First-principles data

1. post-perovskite MgGeO3 (Cmcm): evGW0@r²SCAN computed widest gap near the Fermi level 5.588 eV, computed gap between filled and empty levels 5.588 eV [lab value: MgGeO3 (Pbca): optical gap = 5.68 eV (polycrystal, 295 K, diffuse reflectance)]